DFT results

the cubic cobalt diselenide (0 0 1) surface (#205) (slab thickness = 8.8 Å) was studied in PBE, where its surface formation energy equals 0.40 J/m^2. Substitutional Ni on the Co site in cubic ordered Ta0.5Nb0.5Co2 (#216) (1 out of 16) was studied in PBEsol, where its mean density of states in a window of roughly ±0.4 eV centred on EF equals 1.440 states/eV per atom, its spin polarization near EF equals -1.05 % and its highest spin moment of any atom equals 0.042 μB. the tetragonal intermetallic CoAu (1 1 0) surface (#123) (slab thickness = 5.9 Å) was studied in PET-OMat-S (machine-learned potential), where its surface formation energy equals 1.39 J/m^2. monoclinic hafnium titanium molybdenum carbide Hf2TiMoC4 (#12) was studied in PBEsol, where its mean atomic volume equals 11.0 Å3/atom. Within PW91, the hexagonal ordered Ta0.5Nb0.5C (11-20) surface (#187) (slab thickness = 4.5 Å) is found to have a mean density of states in a window of roughly ±0.2 eV centred on EF of 0.640 states/eV per atom. A free-standing 2D crystal of rhombohedral hafnium zirconium selenide HfZr2Se6 (#148) (1 layer thick) was studied in HSE06@PBE, where its calculated band gap equals 1.41 eV. A neutral Al vacancy (next to 8 Al, 1 Nb and 3 Ti) in TiNbAl6 (C2/m) (24-atom cell) was studied in PBE, where its mean density of states in a window of roughly ±0.4 eV centred on EF equals 0.498 states/eV per atom. Within PET-OMat-S (machine-learned potential), cubic ordered Al0.75Ga0.25Sb (#215) is found to have a VRH shear modulus G of 28.98 GPa, a Young's modulus (Voigt–Reuss–Hill average) of 72.53 GPa, an alloy formation enthalpy from the F-43m parent compounds GaSb and AlSb of 1.684 meV atom⁻¹, a Voigt-Reuss-Hill Poisson ratio ν_VRH of 0.252, an empirical Vickers hardness estimate of 4.376 GPa and an aggregate compressional wave velocity VP of 4.463 km s⁻¹. orthorhombic LaLuO2Cl2 (#74) was studied in PBE, where its formation energy from the elements equals -3.06 eV atom⁻¹. A free-standing 2D crystal of triclinic ordered Al0.25In0.75Se (#1) (4L) was studied in PBE0@PBE, where its calculated band gap equals 2.67 eV. Within PBE, tetragonal SrScB4C4 (#83) is found to have a mean density of states in a window of roughly ±0.4 eV centred on EF of 0.120 states/eV per atom. triclinic InGa3P2As2 (#1) was studied in PBEsol, where its cell length a equals 3.995 Å, its unit-cell edge length b equals 6.919 Å, its c lattice constant equals 6.940 Å, its mass density equals 4.917 g/cm³, its average nearest-neighbor distance equals 2.399 Å and its mean interatomic distance between indium and its 4 nearest neighbouring atoms equals 2.550 Å. Within r2SCAN, MnP-type NiSi (Pnma) is found to have a mean density of states in a window of roughly ±0.2 eV centred on EF of 0.271 states/eV per atom. Within PBE+D3, a sheet of In3Se2S (Cm) (2 layers) (remark: doubtful) is found to have an ionisation energy of 5.64 eV. Within PBE0@PBE, a free-standing 2D crystal of monoclinic ordered GeS0.5Se0.5 (#11) (3L) is found to have a calculated band gap of 2.14 eV. When bulk GeS0.5Se0.5 (alloy, Pnma) is measured, the band gap is 1.28 eV (optical absorption). CaPbS2 (R-3m) was studied in PBEsol, where its cell length a equals 4.069 Å, its c lattice constant equals 20.22 Å, its mass density equals 5.349 g/cm³, its average nearest-neighbor distance equals 2.861 Å and its shortest nearest-neighbor distance equals 2.829 Å.